Simulation summary

When GdGa3O6 (R3, rhombohedral) (-2.4% [0001] uniaxial strain) is calculated with r2SCAN, the maximum atom-resolved spin moment is 6.897 μB, the elastic strain energy is 4.199 meV atom⁻¹ and the uniaxial tensile stress (negative in compression) is -5.258 GPa.
When CsPbBr2Cl (Cmc21) is calculated with r2SCAN+SOC, the ΔE_mix vs. Cmcm CsPbBr3 and Cmcm CsPbCl3 is 4.845 meV atom⁻¹.
We ran HSE06 on Cd3In2GaP3Se3 (Cm) and found that its a-axis length is 7.207 Å, its length of lattice vector b is 12.49 Å, its lattice parameter c is 7.367 Å, its density ρ is 5.119 g/cm³, its mean nearest-neighbour (NN) spacing is 2.509 Å and its angle between the a and c axes of the conventional cell is 109.0 degrees.
When CaAuZn3 (I4mm, tetragonal) is calculated with r2SCAN, the density ρ is 7.478 g/cm³, the mean nearest-neighbour (NN) spacing is 2.660 Å, the a-axis length is 4.139 Å, the lattice parameter c is 11.23 Å and the ⟨d⟩ from the Ca site to its 16 NNs is 3.339 Å.
We ran r2SCAN on CuZnAs (P63mc, hexagonal) and found that its calculated VBM–CBM gap is 0.00 eV.
We ran HSEsol on cubic Laves phase NbCr2 and found that its calculated VBM–CBM gap is 0.00 eV.
When RbIF6 (R-3m, rhombohedral) is calculated with PET-MAD-S 1.6 (machine-learned potential), the VRH shear modulus G is 10.32 GPa, the modulus of elasticity (Hill average) is 25.88 GPa, the elastic modulus C11 is 40.12 GPa, the elastic modulus C12 is 13.57 GPa, the elastic modulus C13 is 4.55 GPa and the elastic modulus C33 is 34.28 GPa.
When Hf3TaIn8 (I4/mmm, tetragonal) is calculated with HSE03, the DOS within ~0.4 eV of EF is 0.502 states/eV per atom and the ΔE_mix vs. P4/mmm HfIn2 and P4/mmm TaIn2 is 3.243 meV atom⁻¹.
We ran PET-OMat-S (machine-learned potential) on TaCr2Mn (F-43m, cubic) (-1.2% (111) biaxial strain) and found that its elastic strain energy is 3.983 meV atom⁻¹ and its mean in-plane normal stress in the tension-positive convention is -4.069 GPa.
When Ba2FeWO6 (Fm-3m, cubic) is calculated with HSE12, the net magnetic moment μ is 0.40 Bohr magnetons per atom.
We ran MACE-MPA-0 (machine-learned potential) on GaSbTe3 (P21/m, monoclinic) and found that its VRH shear modulus G is 8.59 GPa, its modulus of elasticity (Hill average) is 22.78 GPa, its polycrystalline Poisson's ratio ν (Hill average) is 0.326, its isotropic aggregate VP is 2.393 km s⁻¹, its shear sound speed (polycrystalline) is 1.215 km s⁻¹ and its elastic Debye temperature θD is 126.7 K.
When KLa2NbO6 (C2/m, monoclinic) (+2% (001) biaxial strain) is calculated with PET-MAD-S 1.6 (machine-learned potential), the cell volume per atom is 16.1 Å^3/atom.
We ran rigid-ion Morse (force field) on CaGe2O5 (P-1, triclinic) (remark: doubtful) and found that its cell volume per atom is 11.8 Å^3/atom. Experiment gives CaGe2O5 (P-1) a volume of 11.35 Å³/atom (diffraction).
We ran LDA on Ti3S5Te (P31m) and found that its DOS within ~0.2 eV of EF is 0.309 states/eV per atom.
We ran PBEsol on ZrPtGa (P63/mmc, hexagonal) (uniaxial strain ∥ [11-20]: +1.5%, transverse dimensions constant) (remark: without LO-TO splitting) and found that its highest-frequency Γ mode without LO–TO splitting is 256 cm^-1.
When epsilon-InSe is calculated with MS0, the calculated VBM–CBM gap is 0.78 eV. Measurements on it find a band gap of 1.31 eV (4 K, near-band-edge photoluminescence peak).
When cubic perovskite CsCaBr3 (+1% [001] uniaxial strain) is calculated with CHGNet 0.3.0 (machine-learned potential), the elastic strain energy is 0.355 meV atom⁻¹ and the uniaxial tensile stress (negative in compression) is 0.282 GPa.
We ran PBEsol on CaPd2Sn (R-3m, rhombohedral) (+3% [1-100] uniaxial strain) (remark: without LO-TO splitting) and found that its highest-frequency Γ mode without LO–TO splitting is 232 cm^-1.
We ran r2SCAN on Ag4Ge2TeS5 (Cm, monoclinic) and found that its max. Γ phonon freq. (computed cell) is 410.8 cm^-1 and its ΔE_mix vs. Cmc21 Ag2GeS3 and Cmc21 Ag2GeTe3 is 12.59 meV atom⁻¹.
When Zr2CAs (P63/mmc, hexagonal) is calculated with PBEsol, the cell volume per atom is 16.0 Å^3/atom.
When LiCd2GaSe4 (I-4, tetragonal) is calculated with PBEsol, the elastic modulus C13 is 36.85 GPa, the elastic modulus C33 is 57.58 GPa, the elastic modulus C44 is 21.33 GPa, the polycrystalline Poisson's ratio ν (Hill average) is 0.335, the isotropic aggregate VP is 3.624 km s⁻¹ and the shear sound speed (polycrystalline) is 1.806 km s⁻¹.
We ran LDA (VWN) on CuAlTe2 (R3m, rhombohedral) and found that its DOS within ~0.2 eV of EF is 0.099 states/eV per atom.
When NbMnTe4 (P2/m, monoclinic) (in the IrMnTe4 lattice) is calculated with vdW-DF-cx, the net magnetic moment μ is 0.66 Bohr magnetons per atom.
We ran LDA on Pt2CuAu (I4/mmm, tetragonal) (in the Pt2CuZn lattice) and found that its DOS within ~0.2 eV of EF is 1.031 states/eV per atom and its ⟨vF⟩ is 3.387 10⁵ m/s.
When LiNbO2 (P63/mmc, hexagonal) (-2% [11-20] uniaxial strain) is calculated with r2SCAN, the calculated smallest valence-to-conduction band gap at the same k-point is 1.713 eV.
When Rb2SnMg2Te4 (C2/m, monoclinic) is calculated with r2SCAN, the cell volume per atom is 36.6 Å^3/atom.
We ran TPSSh on CsRbN3I (P4212) and found that its cell volume per atom is 30.1 Å^3/atom.
When MoV3C4 (Pmm2, orthorhombic) is calculated with PBEsol, the lowest zone-centre optic mode frequency (negative when imaginary) is 103.9 cm^-1.
We ran r2SCAN+SOC on HfTiTa6Si4 (Amm2) and found that its enthalpy of formation is -0.66 eV atom⁻¹.
When Si7C (Amm2) (-1% biaxial strain in the (010) plane) is calculated with HSE06, the DOS within ~0.2 eV of EF is 0.042 states/eV per atom.
When Ba2CdIn2O6 (C2/m) is calculated with PBEsol+D3(BJ), the average electron effective mass is 0.35 mₑ.
When GaPO4 (F-43m) is calculated with HSE06+BSE, the electron–hole binding energy of the lowest direct excitonic state is 1.639 eV and the BSE refractive index at 589 nm is 1.506. In experiments on GaPO4 (quartz type, P3121), the refractive index is 1.603 (at 589 nm).